ordered CdS0.5Se0.5 [P3m1], P3m1 order with 50% unlike pairs
functional: DFT-PBEsol
average volume per atom: 26.5 A^3/atom

YNbSe4 [P-4m2]
functional: DFT-PBEsol
average volume per atom: 23.6 A^3/atom

Bi5SbS6 [P3m1]
functional: PBE+D3(BJ)
average volume per atom: 26.3 A^3/atom

Li4AgBr5 [I4/mmm], at 2 GPa
functional: PET-MAD-S 1.6 (machine-learned potential)
average volume per atom: 20.4 A^3/atom

kesterite Cu2ZnSnSe4 [I-4], +1.5% biaxial strain in the (001) plane
functional: PW91
average volume per atom: 24.4 A^3/atom
experiment: unstrained Cu2ZnSnSe4 (I-42m): volume 22.93 Å³/atom (diffraction)

TlGaBi2 [P4/mmm]
functional: DFT-PBEsol
average volume per atom: 27.0 A^3/atom

Cd4SSeTe2 [Pm]
functional: DFT-PBEsol
average volume per atom: 30.2 A^3/atom

wurtzite GaN
functional: DFT-PBEsol
average volume per atom: 11.5 A^3/atom
experiment: volume 11.52 Å³/atom (diffraction)